Calculations on a neutral Zr monovacancy in ordered Zr₀.₅Ti₀.₅Si [Pmc2₁] (32-atom supercell, elemental reference states) with optB86b-vdW (remark: doubtful: it includes the strain energy of another functional's geometry) yield an E_form of 3.5 eV.
With r2SCAN+rVV10, we obtain for an Ag-for-Zn substitution in CuZn₂GaS₄ [I-42m] (1 of 8 replaced) an energy of substitution of 2.2 eV.
With DFT-PBE, we obtain for the AgSe(010) surface [C2/c] (film thickness 8.2 Å) (remark: doubtful: it includes the strain energy of another functional's geometry) a γ_surf of 0.5 J m-2.
With MACE-MPA-0 (machine-learned potential), we obtain for a Cd-for-Al substitution (site 1 of 3) in ordered Ga₀.₂₅Al₀.₇₅N [Pm] (1 of 12 replaced) an energy of substitution of 4.6 eV.
With SevenNet-0 (machine-learned potential), we obtain for Ta₆NbC₇ [R-3m] a c44 of 176.2 GPa and a ν (Hill average) of 0.319.
Calculations on a neutral Pd antisite on the Ge site in SrPd₂Ge₂ [I4/mmm] (periodic cell with 25 atoms) with LAK yield an electronic density of states near the Fermi level (within about 0.4 eV) of 0.505 states/eV per atom.
Calculations on the clinopyroxene MgGeO₃(001) surface [C2/c] (film thickness 10.3 Å) with PBE+D3(BJ) yield a conduction band minimum below the vacuum level of 4.7 eV.
With DFT-PBE, we obtain for Pt₂NiTe₃ [C2/m] an electronic density of states near the Fermi level (within about 0.4 eV) of 0.499 states/eV per atom.
With PBE+D3, we obtain for the (100) surface of Ga2InAsSb2 [I-4m2] (11.0 Å film) (remark: doubtful: it includes the strain energy of another functional's geometry) a γ_surf of 0.4 J m-2.
With DFT-PBE, we obtain for the NbTe₄(110) surface [P4/mcc] (film thickness 9.2 Å) a calculated band gap of 0.0 eV. In experiments on bulk NbTe4 (P4/mcc), the band gap is 0 eV (metallic, no gap).
Calculations on a neutral Te antisite on the Ge site in ScTaGe₂Te₂ [P4mm] (24-atom supercell, elemental reference states) with PET-OMat-S (machine-learned potential) yield an E_form of 0.7 eV.
Calculations on ZrTi₅N₆ [C2/m] with DFT-PBE yield an electronic density of states near the Fermi level (within about 0.4 eV) of 0.399 states/eV per atom.
With RPBE, we obtain for the rock salt NbC(001) surface (film thickness 17.9 Å) a vacuum work function of 3.5 eV. Experimentally, NbC (Fm-3m) has a work function of 3.8 eV.
With DFT (LDA), we obtain for millerite (NiS) [R3m] a mean atomic volume of 13 Å³/atom. Measurements on it find a volume of 14.02 Å³/atom (diffraction).
With DFT-PBE, we obtain for the Ni₂AuBi(110) surface [Fm-3m] (film thickness 4.4 Å) a vacuum work function of 4.2 eV.
Calculations on a two-dimensional crystal of WVSeS₃ with DFT-r2SCAN (remark: doubtful) yield a vacuum work function of 5.6 eV.
With PET-OMat-S (machine-learned potential), we obtain for a Hf-for-Y substitution in YCuZnP₂ [P3m1] (1 of 6 replaced) an energy of substitution of 1.4 eV.
With HSE06@PBE, we obtain for the SiGe₂N₄(010) surface [P2₁/m] (film thickness 7.6 Å) a calculated band gap of 2.3 eV.
With MACE-MPA-0 (machine-learned potential), we obtain for Be₃Mn [Pm-3m] a mean atomic volume of 8 Å³/atom.
With DFT-r2SCAN, we obtain for a B-for-C substitution in Ti₂HfCN₂ [I4/mmm] (1 of 5 replaced) a lattice parameter a of 3.133 angstrom, a c of 13.02 angstrom, an avg. dopant–NN distance (6 neighbors) of 2.224 angstrom and a relative change in volume per atom of 0.764 %.
With DFT-PBEsol, we obtain for a neutral Hf monovacancy in HfTaNb₂N₄ [Pmm2] (periodic cell with 32 atoms) an electronic density of states near the Fermi level (within about 0.4 eV) of 0.300 states/eV per atom.
With DFT-PBE, we obtain for the MnSTe(100) surface [Pca2₁] (film thickness 5.9 Å) (remark: doubtful) an electronic density of states near the Fermi level (within about 0.2 eV) of 0.358 states/eV per atom and a spin polarization near E_F of -17.46 %.
Calculations on a (110) film of HfCd (about 9 Å thick ({100} on the underlying cubic axes)) with DFT-PBEsol yield a lattice parameter a of 4.277 angstrom, a unit cell dimension b of 9.041 angstrom, a mean nearest-neighbour (NN) spacing of 2.966 angstrom and a distance between the outermost atomic planes of 6.299 angstrom.
Calculations on bcc Fe with optB88-vdW yield a net magnetization of 2.2 Bohr magnetons per atom. Experimentally, it has a saturation moment per atom of 2.22 μB (ground state).
With DFT-r2SCAN, we obtain for KCuNb2O6 [R32] (remark: doubtful: the cell and its end members may not have kept one structure) a ΔH_mix relative to CuNbO₃ (R-3c) and KNbO₃ (R-3c) of 73.11 meV atom⁻¹.
With DFT-PBE, we obtain for a substitutional Cu dopant in Au (1 of 27 replaced) (remark: doubtful) an electronic density of states near the Fermi level (within about 0.4 eV) of 0.347 states/eV per atom.
Calculations on a Ga-for-Pd substitution in AuPdSn₂ [P-3m1] (1 of 9 replaced) with DFT-PBE yield an electronic density of states near the Fermi level (within about 0.4 eV) of 0.408 states/eV per atom.
Calculations on ScTaPb₄ [F222] with DFT (LDA) (remark: doubtful: it includes the strain energy of another functional's geometry) yield a ΔE_f of 0.1 eV/atom.
Calculations on a (10-10)-oriented film of ScCuSi (~11 Å thick, indexed on the ordered crystal's axes, outermost Sc replaced by Cd) with DFT-PBEsol yield a mean nearest-neighbour (NN) spacing of 2.520 angstrom, a distance between the outermost atomic planes of 9.920 angstrom and a minimum distance d_min from a substitution site to any atom in the rest of the slab of 2.632 angstrom.
Calculations on the Cr₃B₄(100) surface [Immm] (film thickness 5.8 Å) with DFT-PBE (remark: doubtful) yield a vacuum work function of 4.7 eV. Experimentally, Cr3B4 (Immm) has a work function of 3.14 eV (298 K).
With DFT (LDA), we obtain for TiZrO4 [P21] a mean atomic volume of 10 Å³/atom.
Calculations on the D03 Fe₃Ga(110) surface [Fm-3m] (film thickness 4.0 Å) with DFT-PBE yield a net magnetization of 1.9 Bohr magnetons per atom.